DFT results

Compound  Symmetry  System  Functional  Remark  Result  experiment
C8H12O4  P-1  -  r2SCAN0  -  computed E$_{g}$^dir 6.050 eV  -
GeP (germanium phosphide)  P$\bar{3}$m1, trigonal  -  BEEF-vdW  doubtful: it relaxed to a cell whose proportions differ from the given one's by over 8%  computed E$_{g}$^dir 0.946 eV  GeP (C2/m): band gap 0.9 eV
NaCl-type indium antimonide  -  -  r2SCAN meta-GGA  -  average volume per atom 28.2 Å^3/atom  InSb (F-43m): volume 33.98 Å³/atom (diffraction)
Cr2Fe  Cmcm  -  AM05  doubtful: it includes the strain energy of another functional's geometry  formation energy from the elements 0.08 eV atom⁻¹  -
Eu3MgPt4  P4/mmm  -  DFT (PBEsol)  -  formation energy from the elements -0.83 eV atom⁻¹  -
C$_{5}$H$_{9}$NO$_{3}$S  P1, triclinic  -  HSE06+D3(BJ)  -  lowest zone-center optical phonon frequency (negative if imaginary) 67.81 cm^-1  -
Ti$_{3}$VS$_{4}$Te$_{4}$  P3m1, trigonal  keeping the VSn$_{3}$S$_{4}$Te$_{4}$ lattice  DFT (PBEsol)  -  largest single-site spin moment (m$_{max}$) 1.283 μ_B  -
RuB  P-6m2  -  r2SCAN meta-GGA  -  electronic density of states near the Fermi level (within about 0.2 eV) 0.261 states/eV per atom; average v$_{F}$ 7.000 10⁵ m/s  -